DFT results

Q: What does r²SCAN give for CoGeNiSi (Pmm2)?
A: The lattice parameter along the a axis is 2.983 angstrom, the b is 3.358 angstrom, the lattice parameter c is 4.747 angstrom, the ρ$_{calc}$ is 7.626 g cm⁻³, the mean NN distance is 2.349 angstrom and the average distance d$_{avg}$ from Co to the 12 nearest atoms is 2.598 angstrom.

Q: What does GFN1-xTB (tight binding) give for ordered Al$_{0.5}$Ga$_{0.5}$As (P3m1) (SL with (m, n) = (3, 3))?
A: The volume per atom is 23 Å³ per atom.

Task: estimate the GGA-PBE result for gallium antimonide-I.
Answer: Vickers hardness predicted by an empirical model 4.327 GPa, longitudinal sound velocity v$_l$ (polycrystalline) 3.956 km s⁻¹, transverse sound velocity v$_t$ of the polycrystalline aggregate 2.325 km s⁻¹ and elastic Debye temperature θ$_D$ 246.9 K
As measured, GaSb (F-43m) has a Knoop hardness of 4.41 GPa, a longitudinal speed of sound of 4.3 km/s, a transverse speed of sound of 2.52 km/s and a Debye temperature of 265 K (bulk value).

Q: What does GGA-PBE give for GdO$_3$Y (P3m1)?
A: The net magnetization is 1.4 μB per atom.

Q: What does GGA-PBEsol give for Cd$_2$HfPd$_2$TiZn$_2$ (Pmm2) (SL with (m, n) = (2, 2))?
A: The average distance d$_{avg}$ from Hf to the 12 nearest atoms is 2.914 angstrom.

Task: estimate the r²SCAN result for Bi$_2$FeO$_6$Sc (R3) (SL with (m, n) = (1, 1)).
Answer: calculated electronic band gap 1.8 eV

Q: What does GGA-PBE give for SnC (P63mc)?
A: The electron effective mass m* is 0.07 m_e.

Task: estimate the r²SCAN+rVV10 result for an atomically thin sheet of MoTe$_2$ (molybdenum ditelluride) (bilayer, 180° twist, Te on top of Te).
Answer: electron affinity 3.9 eV